First-principles data

AlZr2Mg [P4/mmm] was studied in DFT (r2SCAN), where its C11 equals 112 GPa, its C12 equals 87.1 GPa, its C13 equals 46.7 GPa, its C33 equals 147 GPa, its C44 equals 66.6 GPa and its C66 equals 31.7 GPa.
Ca2IrB [R3m] was studied in r2SCAN+rVV10, where its intraband plasma frequency equals 4.05 eV, its √⟨v_F²⟩ equals 4.91 ×10⁵ m/s, its ρ0 × λ equals 16.2 ×10⁻¹⁶ Ω m², its smallest intraband plasma frequency equals 2.47 eV, its maximum plasma energy ħω_p equals 4.64 eV and its ρ0λ along the best axis equals 12.7 ×10⁻¹⁶ Ω m².
full-Heusler TiMn2Si was studied in DFT (r2SCAN), where its 450 nm reflectance equals 54 %, its 550 nm reflectance equals 54 %, its 633 nm reflectance equals 54 % and its 650 nm reflectance equals 53 %.
Within r2SCAN+U, SnCoLa2O6 [P2_1/c] is found to have a formation energy of -2.79 eV/atom.
Ca2Sr3Sb3 [P6_3/mcm] was studied in hybrid DFT (HSE06), where its calculated energy band gap equals 0.09 eV.
Hf3TiRh4 [P4/mmm] was studied in DFT (r2SCAN), where its worst-axis resistivity scaling figure of merit ρ0 × λ equals 17.8 ×10⁻¹⁶ Ω m².
Within DFT (r2SCAN), Ga4Cu2Zr3 [C2/m] is found to have an avg. Im ε_inter for λ from 800 to 2500 nm of 29.
MnK2Cl5 [I4mm] was studied in r2SCAN+U+rVV10, where its Curie point Tc equals 67 K, its MFA critical temperature Tc equals 86 K, its Weiss temperature equals 86 K, its energy span of the magnon dispersion equals 22 meV, its magnon stiffness constant D equals 82 meV Å² and its micromagnetic exchange stiffness equals 0.59 pJ/m.
ZnPdSrBa [R3m] was studied in r2SCAN+rVV10, where its mean Bader atomic volume of barium equals 41.6 Å³, its mean Bader atomic volume of strontium equals 40.2 Å³, its mean Bader atomic volume of palladium equals 33.4 Å³ and its mean Bader atomic volume of zinc equals 24.4 Å³.
Within DFT (r2SCAN), Ti3SiN4 [Pm-3m] is found to have a real part of the relative permittivity at 633 nm of -12 and an imaginary part of the dielectric function at 633 nm of 7.3.
Ir2Rh5Cr [I4/mmm] was studied in r2SCAN + spin-orbit coupling, where its magnetocrystalline anisotropy coefficient equals 1.70 MJ/m³, its magneto-crystalline anisotropy energy E_MCA equals 1.2 meV per magnetic atom and its magnetization due to electron spin equals 0.15 T.
PuRbBrCl3 [C2/m] was studied in r2SCAN+rVV10, where its absolute local spin moment on Pu including SOC equals 4.53 μB and its total ms (with SOC) equals 4.85 μB per formula unit.
AuO2F4 [P-1] was studied in r2SCAN+rVV10, where its O–O nearest-neighbor distance equals 1.15 Å and its shortest Au–F bond length equals 1.92 Å.
Within r2SCAN+rVV10, InCaP [P3m1] is found to have a shortest In–P bond length of 2.68 Å and a shortest Ca–P bond length of 2.83 Å.
Within DFT (r2SCAN), Fe3Ti2Si4 [Cmce] is found to have a 3d orbital population per Ti atom (occupied states) of 3.0, an occupied Ti 3d band center relative to the Fermi level of -2.16 eV, a 3d orbital population per Fe atom (occupied states) of 7.0, an occupied Fe 3d band center relative to the Fermi level of -2.38 eV, a 3p orbital population per Si atom (occupied states) of 3.0 and an occupied Si 3p band center relative to the Fermi level of -4.45 eV.
Within hybrid DFT (HSE06), Sc2MnRb2S6 [C2/m] is found to have a calculated Eg^dir of 1.35 eV.
Ba3InCmS6 [R-3c] was studied in r2SCAN+rVV10, where its 5p orbital population per Ba atom (occupied states) equals 6.0, its centroid of the occupied Ba 5p PDOS (E_VBM = 0) equals -11.85 eV, its 5s orbital population per In atom (occupied states) equals 0.9, its centroid of the occupied In 5s PDOS (E_VBM = 0) equals -6.02 eV, its 5p orbital population per In atom (occupied states) equals 1.6 and its Cm 6d PDOS per atom integrated over occupied states equals 1.9.
Within DFT (r2SCAN), Sc4O4S3 [Amm2] is found to have a bulk elastic modulus of 118 GPa.
NiCrP [Pnma] was studied in r2SCAN + spin-orbit coupling, where its magnetization due to electron spin equals 0.99 T. Measurements on it find a net moment of 0.272 μB/atom (with 9.7% by weight of a second NiCrP phase, at 4.2 K, from an Arrott plot of magnetisation, on a polycrystal).
BiNa3O4 [P2/c] was studied in DFT (r2SCAN), where its 6s orbital population per Bi atom (occupied states) equals 1.0, its centroid of the occupied Bi 6s PDOS (E_VBM = 0) equals -8.22 eV, its 6p orbital population per Bi atom (occupied states) equals 1.2, its centroid of the occupied Bi 6p PDOS (E_VBM = 0) equals -3.33 eV, its 2p orbital population per O atom (occupied states) equals 5.1 and its centroid of the occupied O 2p PDOS (E_VBM = 0) equals -1.27 eV.
Zn3Fe [Pm-3m] was studied in DFT (r2SCAN), where its shear modulus equals 57.5 GPa, its tensile modulus equals 149 GPa, its Poisson's ratio (μ) equals 0.29, its D_calc equals 8.04 g/cc, its inverse volume compressibility equals 120 GPa and its universal anisotropy index (5G_V/GR + KV/KR − 6) equals 0.79.
Fe4LaSr3O12 [Im-3m] was studied in r2SCAN+U, where its C11 equals 288 GPa, its C12 equals 116 GPa and its C44 equals 109 GPa.
Within DFT (r2SCAN), SnCuLiO4 [C2/m] is found to have an electron effective mass along b of 3.8 m0, an electron effective mass at 7° from [10−1] of 28 m0 and an effective mass of electrons at an angle of 27° to the normal of the ab plane of 36 m0.
BiIn7Rb2 [P-4m2] was studied in DFT (r2SCAN), where its mean Bader atomic volume of rubidium equals 28.6 Å³, its mean Bader atomic volume of indium equals 32.5 Å³ and its mean Bader atomic volume of bismuth equals 38.4 Å³.
Within hybrid DFT (HSE06), NiSeO2 [Pm] is found to have a magnitude of the largest Ni magnetic moment within atomic spheres of 1.67 μB and a magnitude of the largest O magnetic moment within atomic spheres of 0.19 μB.
Within DFT (r2SCAN), Zn2Rb3Cs3O5 [Cm] is found to have a calculated Eg^dir of 2.25 eV.
Within r2SCAN+U, V4O5F7 [P1] is found to have a hole effective mass at 34 degrees from the direction perpendicular to the bc plane of 20 m0.
Within r2SCAN+rVV10 shifted to the HSE06 gap, C13H14N4OS [P21] is found to have a direct absorption edge (α = 1 μm⁻¹) of 3.85 eV, a calculated optical absorption onset relative to Eg of 0.04 eV, a direct absorption edge (α = 10 μm⁻¹) of 3.87 eV, a 589 nm absorption coefficient due to k-conserving transitions of 0.00 per μm and a limiting efficiency of a 0.5-micrometre-thick solar cell based on the direct absorption spectrum of 0.2 %.
Cu2ZrHf [P4/mmm] was studied in DFT (r2SCAN), where its slope of ln(magnetic moment) vs. ln(volume) equals 0.15 and its inverse volume compressibility equals 129 GPa.
Within DFT (r2SCAN), RbKSb2O4 [C2] is found to have an electron effective mass mn* (density of states) of 0.84 m0, a Nc at 300 K of 1.9e+19 cm^-3, a spacing of the two lowest CBs of 1.55 eV, a hole effective mass of 2.6 m0, a density-of-states mass md* for holes of 5.8 m0 and an effective density of states in the valence band at 300 K of 3.5e+20 cm^-3.
Ga2Pd3La2 [Cmcm] was studied in DFT (r2SCAN), where its 5d orbital population per La atom (occupied states) equals 2.0, its occupied La 5d band center relative to the Fermi level equals -2.54 eV, its 4f orbital population per La atom (occupied states) equals 0.2, its occupied La 4f band center relative to the Fermi level equals -2.12 eV, its 4d orbital population per Pd atom (occupied states) equals 9.2 and its occupied Pd 4d band center relative to the Fermi level equals -3.37 eV.
Within r2SCAN shifted to the HSE06 gap, La3RhO6 [R-3] is found to have a n∞ of 2.13, a high-frequency dielectric constant of 4.55, an index of refraction n for 589 nm light of 2.19, an optical anisotropy Δn in the long-wavelength limit of 0.098, a Δn(589 nm) of 0.113 and an Abbe number of 26.